[r2SCAN+D3(BJ)] NbOCl2Br (space group No. 12), under 2 GPa pressure: minimum optical phonon frequency ω_min at the Γ point (imaginary modes negative) = -97.78 cm-1
[TPSS] ZrVCo (space group No. 74) (remark: doubtful: it includes the strain energy of another functional's geometry): energy of mixing ΔE_mix (reference states: V2Co and Zr2Co, both in space group I4/mcm) = -75.61 meV/atom
[r2SCAN] HgPbSSe (space group No. 186): electron band mass = 0.17 m0
[r2SCAN] Rh2CoNi (space group No. 12): volume = 12.6 Å3/atom
[PBEsol] VIrSi (space group No. 216) (remark: without LO-TO splitting): maximum zone-center phonon frequency (no LO-TO splitting) = 319 cm-1
[r2SCAN] YCu (space group No. 194), with the lattice vectors of YPt (remark: doubtful; without LO-TO splitting): maximum zone-center phonon frequency (no LO-TO splitting) = 148 cm-1
[MACE-MPA-0 (machine-learned potential)] Zn7S2Se2Te3 (space group No. 12): formation energy per atom = -0.34 eV atom⁻¹
[AM05] Ti6Ru2CoNiCu2 (space group No. 107): average DOS within approximately ±0.4 eV of the Fermi level = 0.985 states/eV per atom
[B1WC] YIn2AlN4 (space group No. 65): calculated E_gap = 1.41 eV
[r2SCAN+rVV10] TiMn2Ga (space group No. 225), (001) in-plane biaxial strain of +1.2% (remark: doubtful): magnetization M = 1.19 Bohr magnetons per atom
[PBEsol] wurtzite InSb (space group P63mc), +3% shear strain between [0001] and [1-100]: minimum optical phonon frequency ω_min at the Γ point (imaginary modes negative) = 27.85 cm-1
[r2SCAN] Na2AlH5 (space group No. 123): calculated E_gap = 2.46 eV
[SG4] Cs3RbNa2As2 (space group No. 156): minimum optical phonon frequency ω_min at the Γ point (imaginary modes negative) = 34.12 cm-1
[LAK] ScCuOTe (space group No. 129) (remark: doubtful: it includes the strain energy of another functional's geometry): formation energy per atom = -1.80 eV atom⁻¹
[r2SCAN+D3(BJ)-ATM] LaCu2InO4 (space group No. 164): calculated Eg (direct) = 1.005 eV
[r2SCAN] Nb2Ni4Al3Ge3 (space group No. 139): formation energy per atom = -0.32 eV atom⁻¹
[HSE06] H4SnNCl3 (space group No. 146): ρ_calc = 2.139 g/cc, average nearest-neighbor distance = 1.604 angstrom, cell length a = 7.436 angstrom, lattice constant c = 11.82 angstrom, average distance from the Cl site to its first coordination shell = 2.246 angstrom
[GFN1-xTB (tight binding)] body-centered cubic Nb: volume = 19.1 Å3/atom [measured: volume = 18.07 Å³/atom (diffraction)]
[PBEsol] NaHS (space group No. 11) (remark: without LO-TO splitting): maximum zone-center phonon frequency (no LO-TO splitting) = 2509 cm-1
[r2SCAN] LiYSSe (space group No. 160): electron band mass = 0.47 m0
[PBEsol] TaNbCo2Si2 (space group No. 115): volume = 14.4 Å3/atom
[r2SCAN] KRbLaYTe2S2 (space group No. 10) (remark: doubtful: the cell and its end members may not have kept one structure): energy of mixing ΔE_mix (reference states: KRbLaYTe4 and KRbLaYS4, both in space group P2/m) = 42.96 meV/atom
[MACE-MPA-0 (machine-learned potential)] BaSrZn2Ge2 (space group No. 164): elastic constant C44 = 25.35 GPa, isotropic Poisson ratio (VRH) = 0.258, longitudinal sound velocity vl (polycrystalline) = 3.892 km s⁻¹, transverse elastic wave velocity in the polycrystal = 2.223 km s⁻¹, Debye characteristic temperature from elastic data = 245.7 K
[WC] ZnV2O6 (space group No. 38): volume = 14.8 Å3/atom [measured: ZnV2O6 (C2): volume = 11.07 Å³/atom (diffraction)]